DFT results

With r2SCAN+rVV10, we obtain for Bi₂Hf₃Sb (space group Cmcm, No. 63) a bulk modulus of 104 GPa.
With r2SCAN+rVV10, we obtain for the (0001) surface of Ag3BiTe4 (space group R3m) a surface energy of 0.25 J/m².
With r2SCANh, we obtain for Sn₄MgSr₂₃O₃₂ (space group Cmmm, No. 65) a net magnetic moment of 0.00 μB per atom.
With HSE06, we obtain for Y2O2Te (space group I4/mmm) a calculated band gap of 1.67 eV.
Calculations on ilmenite-type MgSnO3 (space group R-3) with G0W0@r2SCAN yield a calculated excess of the least direct gap over the band gap by G0W0, before the exciton of 0.23 eV.
Calculations on the (101) surface of MnFe8 (space group I4/mmm) with r²SCAN yield a surface energy of 2.38 J/m².
With r²SCAN, we obtain for the (10-12) surface of Sc3AgGa2 (space group P-3m1) a surface energy of 1.63 J/m².
Calculations on yttrium oxyorthogermanate (Y₂GeO₅) (space group C2/c, No. 15) with r²SCAN yield a shear modulus of 53 GPa and a Young's modulus of 131 GPa.
Calculations on Mg2Cd3Se5 (space group I-4m2) with HSE06 with spin-orbit coupling where it matters, at 300 K yield a density-of-states mass of the holes in HSE06 of 0.88 mₑ.
Calculations on Sc3AlSi2 (space group Cmcm) with r2SCAN+rVV10 yield a density of 3.19 g/cm³, an energy above competing phases of 33 meV/atom, a cohesive energy of 5.08 eV/atom and a states at Fermi level of 0.54 per eV per atom.
Calculations on a neutral Bi vacancy in NaBiF6 (space group R-3) (Bi-rich) with r2SCAN+rVV10 yield a formation energy of 13.77 eV.
With r²SCAN, we obtain for the (110) face of IrCoV₆ (space group Pm3̄, No. 200) a work function of 4.21 eV.
With r2SCANh, we obtain for Sr3AgZr4(AsO4)8 (space group P1) (remark: the magnetic order is undecided) a net magnetic moment of 0.02 μB per atom.
With r²SCAN, we obtain for Mn2Co3Al (space group P-3m1) a density of 7.63 g/cm³, an energy above competing phases of 33 meV/atom, a cohesive energy of 4.31 eV/atom and a states at Fermi level of 0.52 per eV per atom.
With r²SCAN, we obtain for the (100) face of SnNi₁₆Mn₁₅ (space group Fm3̄m, No. 225) a surface energy of 2.00 J/m².
Calculations on half-Heusler NiTmSb with HSE06 (remark: 4f levels left out) yield a calculated band gap of 0.40 eV. Experimentally, NiTmSb (F-43m) has a band gap of 0.26 eV (polycrystal, 97% dense, Arrhenius fit of the intrinsic resistivity above 750 K).